Benchmark for C18H12O14Yb2 (P-1)

Volume: calculated: r²SCAN+rVV10 10.46 Å³/atom | experiment: 10.81 Å³/atom (295 K, diffraction)